Simulation summary

1. aluminium tantalate [#12]: r2SCAN computed lowest direct bandgap 4.984 eV
2. K2NaNbSe4 [#121]: LDA enthalpy of formation -1.04 eV atom⁻¹
3. YAsTe [#129], external pressure of 4.5 GPa: PBEsol volume strain ε_V -5.329 %
4. Pd2GeSi [P4mm]: mBEEF enthalpy of formation -0.49 eV atom⁻¹
5. Mg2LiNi [P4/mmm]: PBEsol stiffness matrix element C33 71.61 GPa, stiffness matrix element C44 45.66 GPa, direction-averaged ω_p 5.671 eV, ab-plane unscreened plasma frequency 6.008 eV, intraband plasma frequency ω_p (E ∥ c) 4.929 eV, ρ × λ (directional average) 9.664 10⁻¹⁶ Ω m²
6. Cu3AsSe4 [P-43m]: PBEsol near-Fermi-level density of states (DOS, window half-width ≈ 0.4 eV) 0.462 states/eV per atom, Voigt–Reuss–Hill shear modulus 20.80 GPa, Young's modulus (Voigt–Reuss–Hill average) 57.00 GPa, stiffness matrix element C11 92.04 GPa, stiffness matrix element C12 63.62 GPa, stiffness matrix element C44 26.86 GPa; vs experimental value: Cu3AsSe4 (I-42m): shear modulus 25.2 GPa (298 K, ultrasound), Young's modulus 70 GPa (298 K)
7. Ba2SrV2O8 [#166]: AK13 mean high-frequency relative permittivity 3.446, polarization-averaged long-wavelength refractive index 1.856, birefringence (n_e − n_o) 0.033
8. ZnMg3S3Se [#160], with the lattice vectors of CdMg3S3Se: PBEsol lowest optical phonon frequency at Γ (imaginary shown as negative) 44.33 cm^-1, mean high-frequency relative permittivity 4.797, polarization-averaged long-wavelength refractive index 2.190, birefringence (n_e − n_o) -0.040
9. Ti3TaIr2 [Cmmm]: PBEsol atomic volume 15.1 Å^3/atom
10. In4PAs2Sb [#115]: PET-OMAD-S (machine-learned potential) (remark: without LO-TO splitting) ω_max(Γ) 291 cm^-1
11. BeCuGaS3 [#8]: SevenNet-0+D3(BJ) (machine-learned potential) enthalpy of formation -0.80 eV atom⁻¹
12. SnO2 [P21]: r2SCAN+SOC atomic volume 22.2 Å^3/atom; vs experimental value: SnO2 (P42/mnm): volume 11.97 Å³/atom (diffraction)
13. RbO4Cl [I-42m]: PBEsol computed lowest direct bandgap 5.827 eV
14. GaAl2As3 [#36]: r2SCAN enthalpy of formation -0.57 eV atom⁻¹
15. Ti6O [#162], (11-20) biaxial strain, ε = -1%: GFN1-xTB (tight binding) (remark: without LO-TO splitting) ω_max(Γ) 321 cm^-1
16. SrAl2TiO6 [#148]: rigid-ion Morse (force field) stiffness matrix element C44 27.26 GPa, Poisson's ratio ν_H in the Hill approximation 0.292, polycrystalline longitudinal elastic wave velocity v_l 6.774 km s⁻¹, aggregate shear-wave velocity V_S 3.674 km s⁻¹, Θ_D (elastic) 522.4 K